1. trigonal As2 Li3 Lu1 [P-3m1], temperature: 300: Boltzmann equation in PET-MAD, on a structure that the potential relaxed and DFT didn't mean lattice thermal conductivity at 300 K by the Boltzmann equation in a learned potential 3.83 W/(m K), lattice thermal conductivity in its best direction at 300 K by the Boltzmann equation in a learned potential 4.09 W/(m K), lattice thermal conductivity in its worst direction at 300 K by the Boltzmann equation in a learned potential 3.71 W/(m K), ratio of the best direction's lattice thermal conductivity to the worst's at 300 K by the Boltzmann equation in a learned potential 1.10, mean lattice thermal conductivity with one isotope of each element at 300 K by the Boltzmann equation in a learned potential 3.89 W/(m K), mean width of the phonons, as a share of their frequency, at 300 K by the Boltzmann equation in a learned potential 2.3 %
2. trigonal Sc2O3 (scandia) [P-3m1]: HSE06 hybrid DFT volume 10.9 Å³ per atom; vs observed: Sc2O3 (Ia-3): volume 11.80 Å³/atom (diffraction)
3. trigonal C1 Lu1 Ta1 [P3m1]: r²SCAN+rVV10 formation energy -0.45 eV per atom
4. SnF3 [R-3]: r²SCAN with independent particles and HSE06's gap, at 589 nm birefringence at 589 nm, if that lies below the direct gap 0.020, refractive index at 589 nm, if that lies below the direct gap 1.65
5. orthorhombic As1 Br1 Hg2 [Pmma]: r²SCAN+D4, averaged at 300 K mean hole mass 0.46 mₑ
6. trigonal Cs1 Lu1 Mo2 O8 [P-3m1]: HSE06 hybrid DFT theoretical least direct gap 5.58 eV
7. rhombohedral Mo1 Zn9 [R3m]: r2SCAN meta-GGA volume 14.3 Å³ per atom
8. orthorhombic Be1 Hf1 Se3 [Cmc2_1]: rev-vdW-DF2 volume 22.7 Å³ per atom